Computed values

HfZrTiS6, Cl_S center (next to 2 Hf and 1 Zr) in a sheet, x_Cl = 5.56%; HSE (remark: doubtful: the run may have ended in a false, metastable or unconverged electronic or spin state); largest local magnetic moment (spin contribution) 0.792 Bohr magnetons
Ta2WO6 in C2/m; HSEsol; calculated band-gap energy 0.00 eV
hafnium monosilicide, (001) thin film, approx. thickness 8 Å, Zr instead of the outermost Hf; GGA-PBEsol; electronic DOS in a window of about ±0.2 eV centered on the Fermi energy 0.859 states/eV per atom
Hg2ZnS3 in C2, Ga_Hg center, x_Ga = 12.5%; HLE16; net spin magnetic moment per cell 0.998 Bohr magnetons; largest local magnetic moment (spin contribution) 0.302 Bohr magnetons
NbV4W5 in P4/mmm, (110) surface, 6.5 Å film; SevenNet-0 (machine-learned potential); surface energy 3.82 J m-2
HfPt4S4Se6 in C2/m, atomically thin sheet, 1L nanosheet; r²SCAN; conduction band minimum below the vacuum level 4.59 eV
TiV2Sn in P4_2/mmc, Vac_Ti× center, relative to the pure elements, supercell of 32 atoms; OFR2 (remark: doubtful: it includes the strain energy of another functional's geometry); formation enthalpy 1.34 eV
Mg4AuSn in R-3m, Ga_Mg center (10-fold site), 1 out of 16; vdW-DF-cx (remark: doubtful: it includes the strain energy of another functional's geometry); ΔE_sub 0.15 eV
PdAgS4 in P2/c, (010)-oriented surface, 3.9 Å thick layer; N12; work function Φ 5.05 eV
V8Rh in I4/mmm; vdW-DF3-opt2; electronic DOS in a window of about ±0.4 eV centered on the Fermi energy 1.164 states/eV per atom
SnI2O6F2 in P2_1; HSE06+D3; calculated smallest direct gap 5.124 eV; vs experiment: band gap 4.08 eV
SiSn in I213, (001) surface, 3.6 Å film, hydrogen-capped; r²SCAN; calculated band-gap energy 1.80 eV
V2Cl3Br3 in P-62m, Ti substituting for V, 16.7% Ti; HSE06+D3(BJ); net spin magnetic moment per cell 11 Bohr magnetons; largest local magnetic moment (spin contribution) 2.073 Bohr magnetons
Ta2NbWC2 in P3m1, Nb_W× center, 24-atom supercell; GGA-PBEsol; electronic DOS in a window of about ±0.4 eV centered on the Fermi energy 0.341 states/eV per atom
ordered Sn0.5Ge0.5 in Cm, V_Ge× center (next to 1 Ge and 3 Sn), Sn-rich limit, 36-atom supercell; SG4 (remark: doubtful: it includes the strain energy of another functional's geometry); formation enthalpy 1.58 eV
Cu2HgSnS2Se2 in C2, Cl_S center, 1 out of 8; HSE; ΔE_sub 0.49 eV
tungstia in P4/nmm, Hf_W center, x_Hf = 12.5%; r²SCAN; a 5.383 Å; lattice constant c 3.940 Å; average of the 5 shortest interatomic distances from the doping site 2.021 Å; ΔV_atom/V_atom 2.357 %
WS2O in P4/mmm; SOGGA; mean atomic volume 20.5 Å³/atom
In5AlP4As2 in P-4m2, Ga_In center (next to 4 As), 1 out of 20; r²SCAN; a 4.158 Å; lattice constant c 17.64 Å; average of the 4 shortest interatomic distances from the doping site 2.470 Å; ΔV_atom/V_atom -0.925 %
Co2Ag in P-3m1; GGA-PBEsol; electronic DOS in a window of about ±0.2 eV centered on the Fermi energy 0.771 states/eV per atom; spin polarisation near the Fermi level -58.50 %; GH 57.64 GPa; modulus of elasticity (Hill average) 155.9 GPa; C11 293.2 GPa; C12 165.8 GPa
Ga4AlAs5 in Cm, (010) surface, 6.0 Å film; r²SCAN; conduction band minimum below the vacuum level 4.80 eV
Ge2SnF8, Sn_Ge× center in a sheet, 33-atom supercell; HISS (remark: doubtful); conduction band minimum below the vacuum level 2.47 eV
Pt2AuCu5 in I4/mmm, Pt_Cu× center (next to 2 Au, 6 Cu and 4 Pt), 32-atom supercell; HSE; electronic DOS in a window of about ±0.4 eV centered on the Fermi energy 0.271 states/eV per atom
KScTl2I6 in R3, neutral Cu interstitial, 30-atom cell; LC-ωPBE (remark: doubtful); calculated maximum bandgap in the neighbourhood of the Fermi energy 4.882 eV